- orthorhombic Ta2O5 (ditantalum pentoxide) in Cmmm, no. 65, at p = 1.5 GPa: GGA-PBEsol length of lattice vector a 3.836 Å, b-axis length 12.99 Å, unit-cell parameter c 3.859 Å, ρ 7.634 g/cm^3, average nearest-neighbor distance 1.932 Å, shortest O–neighbor distance in the first coordination shell 1.899 Å [measured: Ta2O5 (phase not stated) at ambient pressure: density 8.2 g/cm³ (given as specific gravity)]
- rhombohedral BaSnF6 (barium hexafluorostannate) in R-3m, no. 166, [11-20] axis strained uniaxially by -1%: SevenNet-0 (machine-learned potential) ΔE vs. the undeformed cell 0.247 meV atom⁻¹, uniaxial tensile stress (negative in compression) -0.502 GPa
- tetragonal AgScI4 in I-4, no. 82, at p = 3 GPa: EV93 calculated bandgap energy 2.43 eV
- hexagonal MoReSi in P-62m, no. 189: PET-OMAD-S (machine-learned potential) (remark: without LO-TO splitting) highest-frequency Γ mode without LO–TO splitting 384 1/cm
- Cu2ZrP2 in P-3m1: DFT-LDA mean atomic volume 14.6 Å3/atom
- orthorhombic Sr2ZnGa3 in Pmm2, no. 25: HSE calculated bandgap energy 0.00 eV
- YCuIn3 in I4mm: PET-MAD-S 1.6 (machine-learned potential) lowest zone-center optical phonon frequency (negative if imaginary) 51.30 1/cm
- RbAgO2 in C2/c: SevenNet-l3i5+D3(BJ) (machine-learned potential) ΔHf -0.65 eV atom⁻¹
- tetragonal ZrSiO4 (zirconium(IV) silicate) in P4/nbm, no. 125: r²SCAN-L calculated bandgap energy 3.44 eV [measured: ZrSiO4 (body-centred tetragonal, I41/amd): band gap 6.5 eV (approximate)]
- tetragonal Ba2ZrGeO6 in P4/mmm, no. 123: G0W0+BSE n_BSE(589 nm) 2.205
- rhombohedral ordered Mg0.2Cd0.4Zn0.4O in R3m, no. 160: r²SCAN+rVV10 calculated bandgap energy 0.64 eV
- AlN in F-43m, -1% uniaxial strain along [110]: r²SCAN (remark: without LO-TO splitting) highest-frequency Γ mode without LO–TO splitting 672 1/cm [measured: AlN (F-43m): highest zone-centre phonon 646 cm⁻¹ (film, infrared spectroscopic ellipsometry)]
- monoclinic Ba2Cu3AgO4 in C2/m, no. 12, at p = 1.5 GPa: r²SCAN+rVV10 mean atomic volume 16.3 Å3/atom
- hexagonal ZrTaAs2 in P-6m2, no. 187: HSE mean atomic volume 18.9 Å3/atom
- tetragonal ordered Mg0.5Cd0.25Zn0.25O in P-4m2, no. 115: optPBE-vdW (remark: without LO-TO splitting) highest-frequency Γ mode without LO–TO splitting 598 1/cm
- orthorhombic MgSO4 (anhydrous magnesium sulfate) in Cmcm, no. 63, at p = 2.5 GPa: PET-OMAD-S (machine-learned potential) modulus of rigidity (Hill average) 57.22 GPa, modulus of elasticity (Hill average) 139.3 GPa, Voigt-Reuss-Hill Poisson ratio ν_VRH 0.217, aggregate compressional wave velocity VP 7.144 km s⁻¹, S-wave velocity of the polycrystalline material 4.293 km s⁻¹, θD^el 641.0 K